{"compound": "monoclinic BaTa2O6", "space_group": "C2/m, #12", "method": "DFT-r2SCAN", "volume [Å³ per atom]": 15.7}
{"compound": "trigonal In4Ga2Se5S", "space_group": "P3m1, #156", "method": "r²SCAN+D3(BJ)", "volume [Å³ per atom]": 27.3}
{"compound": "Mo", "space_group": "Pm-3n", "method": "PET-OMat-S (machine-learned potential)", "volume [Å³ per atom]": 16.0, "observed": "Mo (Im-3m): volume = 15.58 Å³/atom (diffraction)"}
{"compound": "orthorhombic CSe2", "space_group": "Pnma, #62", "method": "DFT (LDA)", "volume [Å³ per atom]": 25.5}
{"compound": "21R-SiC", "space_group": "R3m, #160", "system": "at 6 GPa", "method": "DFT-PBEsol", "volume [Å³ per atom]": 10.1, "observed": "SiC (P3m1) at ambient pressure: volume = 10.35 Å³/atom (diffraction)"}
{"compound": "Cu8Ga", "space_group": "I4/mmm", "method": "PET-OMat-S (machine-learned potential)", "volume [Å³ per atom]": 12.1}
{"compound": "wurtz-stannite AgCd2GaS4", "method": "PET-OMAD-S+D3(BJ) (machine-learned potential)", "volume [Å³ per atom]": 22.1, "observed": "volume = 23.30 Å³/atom (293 K, diffraction)"}
{"compound": "orthorhombic LuHfNO2", "space_group": "Imma, #74", "method": "MACE-MPA-0 (machine-learned potential)", "volume [Å³ per atom]": 12.8}
{"compound": "triclinic C34H30N4S2", "space_group": "P-1, #2", "system": "at 2 GPa", "method": "DFT (LDA)", "remark": "doubtful: the cell isn't fully relaxed", "volume [Å³ per atom]": 8.0, "observed": "C34H30N4S2 (P-1) at ambient pressure: volume = 10.35 Å³/atom (293 K, diffraction)"}
{"compound": "NbTa2W5", "space_group": "Pm", "method": "DFT-PBEsol", "volume [Å³ per atom]": 16.3}
{"compound": "orthorhombic PdAg2Se", "space_group": "Cmcm, #63", "method": "DFT-PBEsol", "volume [Å³ per atom]": 17.6}
{"compound": "VSn2", "space_group": "Fddd", "method": "DFT-r2SCAN", "volume [Å³ per atom]": 20.2, "observed": "volume = 20.24 Å³/atom (diffraction)"}
{"compound": "monoclinic Ba2Ni2Sn", "space_group": "C2/c, #15", "method": "DFT-PBEsol", "volume [Å³ per atom]": 24.3}
{"compound": "monoclinic LiAgIn2Se4", "space_group": "C2, #5", "method": "DFT-PBEsol", "volume [Å³ per atom]": 26.5}
{"compound": "orthorhombic C4H10N2O4", "space_group": "Pccn, #56", "system": "biaxial ε_∥ = +2%, (010) plane", "method": "rVV10", "volume [Å³ per atom]": 8.7, "observed": "unstrained C4H10N2O4 (Pccn): volume = 8.60 Å³/atom (293 K, diffraction)"}
{"compound": "orthorhombic Pd6CoAl2", "space_group": "Fmmm, #69", "system": "biaxial ε_∥ = -2%, (001) plane", "method": "PET-OMat-S (machine-learned potential)", "volume [Å³ per atom]": 14.2}
{"compound": "Ac2OH4", "space_group": "R-3m", "method": "TM", "volume [Å³ per atom]": 13.7}
{"compound": "hexagonal Ti4CdSiC2", "space_group": "P-6m2, #187", "method": "r²SCAN+SOC", "volume [Å³ per atom]": 13.9}
{"compound": "rhombohedral HfTiSnS6", "space_group": "R-3, #148", "system": "+2.25% [11-20] uniaxial strain", "method": "PET-OMat-S+D3(BJ) (machine-learned potential)", "volume [Å³ per atom]": 21.1}
{"compound": "SrAl2O4", "space_group": "Ama2", "method": "SevenNet-l3i5+D3(BJ) (machine-learned potential)", "volume [Å³ per atom]": 13.9, "observed": "SrAl2O4 (P21): volume = 13.71 Å³/atom (diffraction)"}
{"compound": "hexagonal La2O3", "space_group": "P-3m1", "method": "DFT-PBEsol", "volume [Å³ per atom]": 16.0, "observed": "La2O3 (Ia-3): volume = 18.62 Å³/atom (diffraction)"}
{"compound": "Bi", "space_group": "Pnma", "method": "DFT-PBEsol", "volume [Å³ per atom]": 33.2, "observed": "Bi (R-3m): volume = 35.38 Å³/atom (diffraction)"}
{"compound": "tetragonal Ta2Pt9Ni", "space_group": "P4/mmm, #123", "method": "SevenNet-0 (machine-learned potential)", "volume [Å³ per atom]": 15.5}
{"compound": "CaCdOS", "space_group": "P63mc", "method": "DFT-PBEsol", "volume [Å³ per atom]": 19.1}